Compound; Symmetry; Case; Theory; Remark; Atomic volume [A^3/atom]; measured
Cu3AlGa2S6; C2/m, no. 12; -; PBEsol; -; 18.7; -
KHCl2; R-3m, no. 166; -; LDA; -; 27.9; -
In2SnSe; I-42d; -; PET-OMAD-S (machine-learned potential); -; 32.4; -
In4AlGaN6; Pm, no. 6; uniaxial strain ε = +1% along [100]; GFN1-xTB (tight binding); -; 15.6; -
Cu2HfS3; P21/m; -; PBEsol; -; 18.3; -
Ga4AlN4As; I-4m2, no. 119; -; rev-vdW-DF2; -; 13.3; -
α-PbO2-type SnO2; Pbcn; -; LAK; -; 12.1; SnO2 (P42/mnm): volume 11.92 Å³/atom (diffraction)
BaCo2O6; P-31m, no. 162; -; mBEEF; -; 13.3; -
WAlO4; P21/c, no. 14; -; HSEsol; -; 9.9; WAlO4 (C2/m): volume 9.78 Å³/atom (diffraction)
ZrMoTiTe6; R3, no. 146; -; LDA; doubtful; 25.6; -
Ga5PAsSb3; R3m, no. 160; uniaxial strain ε = +1% along [11-20]; PET-OMat-S (machine-learned potential); -; 27.0; -
YLu2F3Br6; C2/m; -; PET-MAD-S 1.6+D3(BJ) (machine-learned potential); -; 27.5; -
ZnTeO4; P2/c; -; PBEsol; -; 11.2; -
LiTlZrF6; P312, no. 149; +1.5% (0001) biaxial strain; PBEsol; -; 17.3; -
Nb2Ta2GeSi; P4mm, no. 99; -; PBEsol; -; 16.6; -
K2HfCl2I4; C2/m, no. 12; uniaxial strain ε = -1.2% along [001]; SevenNet-0 (machine-learned potential); -; 39.6; -
vanadium(V) oxide; P-1, no. 2; under an applied pressure of 12 GPa; r2SCAN; -; 11.1; V2O5 (Pmmn) at ambient pressure: volume 12.65 Å³/atom (diffraction)
Al2PSb; I-42d; -; r2SCAN; -; 24.6; -
Li2AlInSe4; I-4, no. 82; -; r2SCAN; -; 24.7; -
B1 scandium monosulfide; -; -; M06-SX; -; 17.6; volume 17.23 Å³/atom (diffraction)
TiMo6; R-3m, no. 166; -; GAM; -; 15.7; -
Ba2CaPbTe4; P2/m, no. 10; -; LDA; -; 35.8; -
HfTi2C3; P-3m1, no. 164; under an applied pressure of 15 GPa; HSE06; -; 12.1; -
wurtzite zinc telluride; -; +3% (11-20) biaxial strain; PBEsol; -; 29.0; unstrained ZnTe (P63mc): volume 27.59 Å³/atom (diffraction)